Simulation summary

ScAu4 intermetallic (space group C2/m, monoclinic) by HSE06 => computed band gap 0.00 eV
magnesium cyanamide (space group P63/mmc, hexagonal), 4.5 GPa by r2SCAN => volume per atom 10.4 Å^3/atom
Ru2Ni intermetallic (space group I4/mmm, tetragonal) by HSE06 => electronic DOS in a window of about ±0.2 eV centered on the Fermi energy 0.881 states/eV per atom, Fermi-surface average of v_F 4.779 10⁵ m/s, arithmetic mean of the Voigt and Reuss shear moduli 139.1 GPa, VRH Young's modulus 357.4 GPa, C11 460.5 GPa, C12 184.5 GPa
Ge2MoSb2Zr (space group P4mm, tetragonal) by HSE06 => computed band gap 0.00 eV
Sc3RuRh2 intermetallic (space group P-3m1, trigonal) by LDA => formation energy per atom -0.90 eV atom⁻¹
chalcopyrite CuInS2 (space group I-42d) by HSE06 => computed band gap 1.20 eV; vs experiment: band gap = 1.53 eV (chalcopyrite, single crystal, 300 K, spectroscopic ellipsometry)
ZrNbCN (space group Pmma) by PBEsol+DMFT => max. long-lived d moment (PM state) 0.048 Bohr magnetons, largest instantaneous d-shell moment m_inst 1.645 Bohr magnetons, ratio of the quasiparticle effective mass to the band mass 1.040
PtLi2In (space group P4/mmm) by r2SCAN => electronic DOS in a window of about ±0.2 eV centered on the Fermi energy 0.329 states/eV per atom, Fermi-surface average of v_F 8.557 10⁵ m/s, direction-averaged Drude plasma frequency 6.992 eV, bare in-plane plasma frequency ω_p,ab 7.436 eV, bare c-axis plasma frequency ω_p,c 6.008 eV, orientationally averaged ρλ figure of merit 10.26 10⁻¹⁶ Ω m²
CdInPSe (space group R3m, rhombohedral) by PBEsol => hole effective mass (harmonic mean over directions) 0.113 m₀, arithmetic mean of the Voigt and Reuss shear moduli 23.25 GPa, VRH Young's modulus 61.64 GPa, C11 95.27 GPa, C12 42.03 GPa
Ta4CoCuAl4 (space group Amm2) by HSE12 => total magnetic moment per atom 0.20 Bohr magnetons per atom
ZrAgIn2 intermetallic (space group P4/mmm, tetragonal) by TM => formation energy per atom -0.33 eV atom⁻¹
HLi3S (space group Pm-3m, cubic) by SCAN+rVV10 => formation energy per atom -1.11 eV atom⁻¹
Ag6TaNbS8 (silver tantalum niobium sulfide) (space group P-4m2, tetragonal) by r2SCAN => electron band mass 1.46 m₀
Ca3Cu2Zn2P4 (calcium copper zinc phosphide) (space group P-3m1, trigonal), -3% [0001] uniaxial strain by PET-MAD-S 1.6 (machine-learned potential) => strain energy 5.184 meV/atom, uniaxial tensile stress (negative in compression) -2.951 GPa
Bi2O2BrI (space group P4mm) by r2SCAN+D3(BJ) => electron band mass 0.36 m₀
LaLu4AgS8 (lanthanum lutetium silver sulfide) (space group R3m, rhombohedral) by r2SCAN => formation energy per atom -2.08 eV atom⁻¹